First-principles data

| Compound | Space group | Case | Method | Remark | Result | lab value |
|---|---|---|---|---|---|---|
| RbNaMg2As2 | P4mm, no. 99 | - | PBEsol | - | Debye temperature Θ_D from the average sound velocity 235.2 K | - |
| Nb5WC3N3 | P3m1, no. 156 | - | PBEsol | - | lowest ω_opt(Γ) (< 0 if imaginary) 74.05 1/cm; phonon-limited in-plane resistivity ρ_ab at room temperature 18.77 μΩ cm; c-axis resistivity due to electron-phonon scattering at room temperature 46.36 μΩ cm; e-ph coupling constant 0.299; electron MFP at room temperature 7.644 nm | - |
| Sn4GePb3 | Pmm2, no. 25 | - | HSE06 | - | computed E_gap 0.00 eV | - |
| Na2UO4 | I4/mmm, no. 139 | - | PBEsol | - | V/N 15.6 Å^3/atom | Na2UO4 (Pccn): volume 14.49 Å³/atom (diffraction) |
| Ga4AlBN6 | R3 | -2% uniaxial strain along [0001] | r2SCAN | - | average lateral strain 0.412 % | - |
| Ba3NbSn2O9 | P-3m1, no. 164 | - | PBEsol | - | V/N 14.5 Å^3/atom | - |
| Bi4O4TeS | Cmmm | - | LDA | doubtful: the cell and its end members may not have kept one structure | mixing enthalpy with respect to I4/mmm Bi2O2Te and I4/mmm Bi2O2S 21.98 meV atom⁻¹ | - |
| Ta2NbV3Mn6 | Cmmm, no. 65 | - | mBEEF | - | density of states N(E) averaged over approximately E_F ± 0.4 eV 0.353 states/eV per atom | - |
| Ti3MoCN3 | Pmm2, no. 25 | - | HSE06 | doubtful: it includes the strain energy of another functional's geometry | heat of formation -1.28 eV atom⁻¹ | - |
| Sn2HfGeN4 | Cm, no. 8 | - | PBEsol | - | transverse wave speed c_T in a polycrystalline solid 2.581 km s⁻¹; Debye temperature Θ_D from the average sound velocity 345.7 K | - |
| SnTi2S2Se4 | C2, no. 5 | - | r²SCAN+D3(BJ) | without LO-TO splitting | highest optical phonon frequency at Γ 338 1/cm | - |
| CuGaSn | F-43m, no. 216 | - | SevenNet-l3i5 (machine-learned potential) | - | B_0 64 GPa | - |
| RuGe2 | C2/m, no. 12 | - | MGGAC | doubtful: the average over energy may be far from the value at the Fermi level itself, and can even change the other way | density of states N(E) averaged over approximately E_F ± 0.2 eV 0.161 states/eV per atom | - |
| CsRb3Tl2In2Te4 | Pm, no. 6 | - | PET-OMat-S (machine-learned potential) | - | heat of formation -0.63 eV atom⁻¹ | - |
| Hf2TaNbC4 | Cmmm, no. 65 | - | PET-OMat-S (machine-learned potential) | - | heat of formation -0.82 eV atom⁻¹ | - |
| NiCu2 | I4/mmm, no. 139 | -2.4% uniaxial strain along [110] | optPBE-vdW | - | V/N 11.6 Å^3/atom | - |
| Mg2Rh | I4/mcm, no. 140 | - | PBEsol+DMFT | - | maximum long-time d-shell magnetic moment in the paramagnetic phase 0.005 μ_B; largest equal-time local magnetic moment of any d shell 0.887 μ_B; quasiparticle mass renormalization 1.040 | - |
| Mg4S5O3 | R3, no. 146 | - | r2SCAN | doubtful | electron effective mass 1.77 mₑ | - |
| SrCaSF2 | I4mm, no. 107 | 1 + 1 superlattice | SevenNet-l3i5+D3(BJ) (machine-learned potential) | - | heat of formation -3.26 eV atom⁻¹ | - |
| MoNi2Al | P6_3/mmc, no. 194 | - | SevenNet-0 (machine-learned potential) | - | G_VRH 43.00 GPa; Hill-averaged Young's modulus 118.8 GPa; stiffness matrix element C11 221.5 GPa; stiffness matrix element C12 155.7 GPa; stiffness matrix element C13 119.9 GPa; stiffness matrix element C33 258.7 GPa | - |
| Be2Ge2P3Sb | C2, no. 5 | - | PBEsol | without LO-TO splitting | highest optical phonon frequency at Γ 600 1/cm | - |
| SbF3 | Cmcm, no. 63 | - | G0W0+BSE | - | E_B of the lowest-lying direct exciton 0.785 eV; energy of the first bright exciton 5.917 eV; index of refraction n at a wavelength of 589 nm accounting for electron-hole attraction 1.809 | SbF3 (Ama2): refractive index 1.587 (powder, at 589 nm, least principal value, grain immersion in white light) |
| NiRhF6 | R-3, no. 148 | - | PBEsol | - | lowest ω_opt(Γ) (< 0 if imaginary) 140.9 1/cm | - |
| Zr3NiO | Cmcm, no. 63 | +2% biaxial strain in the (001) plane, other dimensions held | r2SCAN | - | mean NN distance 2.395 angstrom; minimum first-shell coordination distance d_min of Ni 2.681 angstrom; maximum distance from Ni to its first-shell neighbors 2.712 angstrom | - |